Computed values

With GGA-PBEsol, we obtain for In3SbP3As [Amm2] (on the lattice of In3GaP3As) an electronic density of states near the Fermi level (within about 0.2 eV) of 0.318 states/eV per atom.

With HSE, we obtain for HfVC [Fmmm] an electronic density of states near the Fermi level (within about 0.2 eV) of 0.405 states/eV per atom.

Calculations on YSc2Rh3 [P4/mmm] with HISS+SOC (remark: doubtful) yield an electronic density of states near the Fermi level (within about 0.2 eV) of 0.183 states/eV per atom.

Experimentally, Mg2Er (P63/mmc) has an ordered moment of 7.6 μB (for Er, 3.7 K, neutron powder diffraction). With rev-vdW-DF2+U, we obtain for Mg2Er [Fd-3m] an electronic density of states near the Fermi level (within about 0.2 eV) of 1.812 states/eV per atom, a spin polarisation in the vicinity of the Fermi level of -40.01 % and a largest local spin magnetic moment μ_spin of 2.960 μ_B.

With GGA-PBEsol, we obtain for W2GeSi [Fm-3m] an electronic density of states near the Fermi level (within about 0.2 eV) of 1.078 states/eV per atom and a mean Fermi speed of 4.248 10⁵ m/s.

Calculations on Mo4GaGe [P4/mmm] with r²SCAN yield an electronic density of states near the Fermi level (within about 0.2 eV) of 0.672 states/eV per atom, a direction-averaged ωp of 5.058 eV, a Drude plasma frequency for light polarized in the basal plane of 4.970 eV, an intraband plasma frequency ωp (E ∥ c) of 5.230 eV, an orientationally averaged ρλ figure of merit of 10.03 10⁻¹⁶ Ω m² and a basal-plane resistivity scaling figure of merit (ρ0λ) of 9.887 10⁻¹⁶ Ω m².

With BEEF-vdW, we obtain for SnWS4 [P-6m2] an electronic density of states near the Fermi level (within about 0.2 eV) of 0.071 states/eV per atom.

Calculations on Hf2Sn [I4/mcm] with OFR2 yield an electronic density of states near the Fermi level (within about 0.2 eV) of 0.393 states/eV per atom.